Formula, Space group, System, observed, Theory, Remark, Result
Ti₄Ni₅Sb₅, "I4̄, #82", "(310) face, without spin polarization", -, r2SCAN, -, WF 4.13 eV
NbRh₅Se, "P4/mmm, #123", -, -, r2SCAN, -, formation enthalpy -0.45 eV atom⁻¹
Zn₂SnGeAs₄, "I4̄, #82", (132) face, -, r2SCAN, -, surface energy 0.80 J m⁻²
Ra₂MnO₃, "Pnma, #62", (210) face, -, r2SCAN, "on (210), with the saddle 0.03 eV below the gas", dissociative adsorption barrier of gas-phase H₂ (r2SCAN) 0 eV
Cs₂RbPb₄CuF₁₂, "C2/m, #12", -, -, PBE0, -, cell volume per atom 20.7 Å³ per atom
AcN, "Fm3̄m, #225", (100) face, -, r²SCAN+rVV10, -, E_vac − E_VBM 2.66 eV
Nb₂Ni₅Cu, "P4/mmm, #123", "(112) face, without spin polarization", -, r2SCAN, -, surface energy 2.29 J m⁻²
TiO₂, "Pbca, #61", -, "TiO2 (phase not stated): formation enthalpy = -944.7 kJ/mol, or -3.264 eV/atom (298 K)", r2SCAN, -, formation enthalpy -3.28 eV atom⁻¹
VO(AsO₄), "Cc, #9", (101) face, -, r²SCAN+rVV10, may be polar, surface energy 0.87 J m⁻²
CaCo2Si2, Pnma, -, -, r2SCAN, -, "RMS Fermi velocity v_F,rms 2.55 10⁵ m/s; a-axis plasma energy ħω_p 2.25 eV; plasma frequency along the b axis 3.66 eV; ω_p (E ∥ c) 1.87 eV"
Rb₄Ag₃₃, "P3̄, #147", -, -, r²SCAN+rVV10, -, density ρ 7.14 g/cm3; energy above the convex hull of competing phases 29 meV/atom; cohesive energy 2.89 eV atom⁻¹; DOS at E_F 0.27 per eV per atom
AgPSe, "Pnma, #62", (010) face, -, r2SCAN, -, WF 5.18 eV
Zn₁₆IrP₇N₂₄, "Pm, #6", -, -, r²SCANh, -, cell volume per atom 10.6 Å³ per atom
CuAlO₂, "P6₃/mmc, #194", -, CuAlO2 (R-3m): bulk modulus = 200 GPa (high-pressure X-ray diffraction), r2SCAN, -, bulk modulus B 188 GPa
PbYIO₆, "P3̄1c, #163", -, -, r²SCAN+rVV10, -, density ρ 6.30 g/cm3; energy above the convex hull of competing phases 56 meV/atom; cohesive energy 4.50 eV atom⁻¹
TiAs₂, "I4/mcm, #140", (211) face, -, r2SCAN, -, surface energy 1.03 J m⁻²
Ir₄Ga₈B, "I4₁/acd, #142", -, -, r2SCAN, -, shear modulus μ 85 GPa; E-modulus 220 GPa
NaBa₄Lu₃H₆O₆, "P2₁/c, #14", -, -, r2SCAN, -, cell volume per atom 15.9 Å³ per atom
Pr₂SeS₂, "Pnma, #62", -, -, HSE06+D3, 4f levels left out, calculated E_g^dir 1.11 eV; calculated E_g^SOC 1.04 eV
TlInCl2, Fm-3m, -, -, HSE06, -, calculated E_g^dir 2.12 eV
LiWO₂, "P1̄, #2", -, -, r2SCAN, -, shear modulus μ 103 GPa; E-modulus 258 GPa
pyrochlore Y₂Mn₂O₇, -, -, -, HSE06, -, formation enthalpy -2.67 eV atom⁻¹
Mg₃BN₃, "P6₃/mmc, #194", elements: metals, -, HSE06, -, energy cost of the most favourable interchange of two atoms of different species 2.61 eV
Ag₁₆Cd₇PdGe₈S₃₂, "P1, #1", -, -, r²SCANh, -, density ρ 4.82 g/cm3; energy above the convex hull of competing phases 19 meV/atom
WO2F2, R3c, -, -, r²SCAN+rVV10, -, calculated VBM–CBM gap 4.01 eV
Ho2ScRu2Si3, Cmcm, -, -, r2SCAN, 4f moments left out, net magnetic moment μ 0.00 μB/atom
Sm₅Ag₂Sb, "I4/mcm, #140", -, -, r²SCAN+rVV10, -, formation enthalpy -0.51 eV atom⁻¹
MnFe₅Al₂, "P4̄m2, #115", (001) face, -, r2SCAN, -, surface energy 1.80 J m⁻²
Ir2Nb4N3, R3m, -, -, r2SCAN, -, cell volume per atom 12.4 Å³ per atom
SrGa₂Te₄, "I422, #97", elements: metals, -, r²SCAN+rVV10, another defect is cheaper, energy cost of the most favourable interchange of two atoms of different species 3.45 eV
GePH₄Cl₃, "R3m, #160", -, -, r²SCAN+rVV10, -, density ρ 2.19 g/cm3; energy above the convex hull of competing phases 4 meV/atom; cohesive energy 2.85 eV atom⁻¹
Ta₈N₁₃, "Pm, #6", -, -, r2SCAN, -, net magnetic moment μ 0.00 μB/atom